crystal  symmetry  system  experiment  theory  result
CsPd4Se2Cl4  P-42m  -  -  r2SCAN meta-GGA  net spin moment 0.00 μB/atom
Th₂CuAl₂Si₃  P3m1, no. 156  (011̄3) surface plane  -  r2SCAN meta-GGA  surface energy per unit area 1.17 J/m^2
Mg₄Ni₃O₈  I4/mmm, no. 139  -  -  HSE06 hybrid DFT  calculated direct band gap 3.08 eV; density 4.66 g/cm^3; energy relative to competing phases 11 meV per atom
CuMnO₂  C2/m, no. 12  -  ordered moment = 3.03 μB (for Mn, 4 K, neutron powder diffraction)  r²SCAN+U  largest local moment 3.39 Bohr magnetons; magnetization 0.00 T; E(lowest non-FM order) − E(FM) -26 meV per magnetic atom
Hf₃Si₂N₆  P6₃/mmc, no. 194  -  -  r2SCAN meta-GGA  rigidity modulus 171 GPa; elastic modulus 424 GPa
Li2MgCdAl2P4  I-4  -  -  r2SCAN meta-GGA  density 2.84 g/cm^3; energy relative to competing phases 52 meV per atom; atomisation energy per atom 3.35 eV/atom
Fe4Si  R-3m  (01-15) surface, slab: large  -  the study of adsorption in BEEF-vdW (on RPBE's structures)  BEEF-vdW ensemble spread in ΔE_ads(COOH) 0.22 eV; BEEF-vdW ensemble spread in ΔE_ads(HCOO) 0.28 eV; BEEF-vdW ensemble standard deviation of E_ads(COOH) − E_ads(HCOO) 0.23 eV
VCoB₃  Cmcm, no. 63  (170) surface plane, no spin  -  r2SCAN meta-GGA  surface energy per unit area 2.88 J/m^2